Ru₂Ni [P4/nmm, tetragonal], (100)-plane biaxial strain: +2% by r2SCAN → cell length c 11.01 Å, density ρ 11.11 g/cm^3, average nearest-neighbour interatomic distance 2.577 Å, smallest first-neighbour distance of nickel 2.514 Å, maximum first-shell bond length around nickel 2.703 Å, out-of-plane strain normal to (100) -1.141 %
InAlO3 [P63/mmc], -1% biaxial strain in the (10-10) plane by PBE → cell length c 11.90 Å, density ρ 5.669 g/cm^3, average nearest-neighbour interatomic distance 1.946 Å, smallest first-neighbour distance of aluminum 1.884 Å, maximum first-shell bond length around aluminum 1.905 Å, out-of-plane strain normal to (101̄0) 0.954 %
NaSr2CBr [P4mm], +1.5% uniaxial strain along [100] by PBE → cell length c 5.111 Å, density ρ 3.129 g/cm^3, average nearest-neighbour interatomic distance 2.729 Å, smallest first-neighbour distance of bromine 3.207 Å, maximum first-shell bond length around bromine 3.266 Å, mean transverse strain ε_trans -0.682 %
LuCuSn [P63mc], -1.6% biaxial strain in the (10-10) plane by r2SCAN → cell length c 7.011 Å, density ρ 9.864 g/cm^3, average nearest-neighbour interatomic distance 2.708 Å, smallest first-neighbour distance of tin 2.651 Å, maximum first-shell bond length around tin 3.230 Å, out-of-plane strain normal to (101̄0) 1.020 %; vs observed: unstrained LuCuSn (P63mc): a = 4.464, c = 7.09 Å (powder and single-crystal XRD)
NbWTe₄ [P6̄m2, hexagonal], uniaxial strain ε = -2% along [112̄0] by rev-vdW-DF2 → cell length c 13.99 Å, density ρ 8.449 g/cm^3, average nearest-neighbour interatomic distance 2.763 Å, smallest first-neighbour distance of niobium 2.787 Å, maximum first-shell bond length around niobium 2.800 Å, mean transverse strain ε_trans 0.621 %
HfSi₃O₈ [Fmm2, orthorhombic] by PBEsol (remark: doubtful) → cell length c 13.86 Å, avg. NN distance at the Hf site (4 neighbors) 1.918 Å
KLaTe₂ [R3̄m, rhombohedral], uniaxial strain ε = -2% along [11̄00] by PBEsol → cell length c 24.34 Å, density ρ 4.829 g/cm^3, average nearest-neighbour interatomic distance 3.266 Å, smallest first-neighbour distance of potassium 3.493 Å, maximum first-shell bond length around potassium 3.505 Å, mean transverse strain ε_trans 0.616 %; vs observed: unstrained KLaTe2 (R-3m): a = 4.66, c = 24.41 Å
TiBiRu2O6 [R3], +2% biaxial strain in the (11-20) plane by PBEsol → cell length c 15.45 Å, density ρ 7.923 g/cm^3, average nearest-neighbour interatomic distance 2.006 Å, smallest first-neighbour distance of bismuth 2.193 Å, maximum first-shell bond length around bismuth 2.270 Å, out-of-plane strain normal to (112̄0) -3.063 %
LiBiO₂ [P4mm, tetragonal], (100)-plane biaxial strain: +1.5% by PBE+D3(BJ) → cell length c 3.605 Å, density ρ 7.383 g/cm^3, average nearest-neighbour interatomic distance 2.045 Å, smallest first-neighbour distance of lithium 1.966 Å, maximum first-shell bond length around lithium 2.011 Å, out-of-plane strain normal to (100) -1.805 %
La2SSe2 [P-6m2], -1.2% biaxial strain in the (10-10) plane by PBE → cell length c 9.324 Å, density ρ 4.477 g/cm^3, average nearest-neighbour interatomic distance 2.905 Å, smallest first-neighbour distance of sulfur 2.676 Å, maximum first-shell bond length around sulfur 2.679 Å, out-of-plane strain normal to (101̄0) 1.241 %
CuInO₂ [R3m, rhombohedral], external pressure of 1.5 GPa by PBE (remark: doubtful) → cell length c 16.07 Å
Cd [P6/mmm, hexagonal] by PBEsol (remark: doubtful) → cell length c 2.989 Å
NaMnP [P4/nmm, tetragonal], (100)-plane biaxial strain: -1.5% by PBEsol → cell length c 6.920 Å, density ρ 3.808 g/cm^3, average nearest-neighbour interatomic distance 2.461 Å, smallest first-neighbour distance of sodium 2.869 Å, maximum first-shell bond length around sodium 3.279 Å, out-of-plane strain normal to (100) 1.383 %; vs observed: unstrained NaMnP (Cu2Sb type, P4/nmm): density 3.13 g/cm³ (measured density)
ordered In₀.₁₂₅Al₀.₈₇₅N [P3m1, trigonal], (101̄0)-plane biaxial strain: -2% by PBEsol → cell length c 20.04 Å, density ρ 4.012 g/cm^3, average nearest-neighbour interatomic distance 1.886 Å, smallest first-neighbour distance of indium 2.034 Å, maximum first-shell bond length around indium 2.165 Å, out-of-plane strain normal to (101̄0) 1.408 %
WC-type MoP, uniaxial strain ε = -0.8% along [112̄0] by PBE → cell length c 3.201 Å, density ρ 7.281 g/cm^3, average nearest-neighbour interatomic distance 2.457 Å, smallest first-neighbour distance of phosphorus 2.457 Å, maximum first-shell bond length around phosphorus 2.461 Å, mean transverse strain ε_trans 0.193 %; vs observed: unstrained MoP (P-6m2): density 7.34 g/cm³; unstrained MoP (WC type, P-6m2): a = 3.23, c = 3.2 Å
Nb3NiZn [I4mm], -0.8% uniaxial strain along [100] by PBE → cell length c 14.77 Å, density ρ 8.390 g/cm^3, average nearest-neighbour interatomic distance 2.718 Å, smallest first-neighbour distance of nickel 2.653 Å, maximum first-shell bond length around nickel 3.305 Å, mean transverse strain ε_trans 0.301 %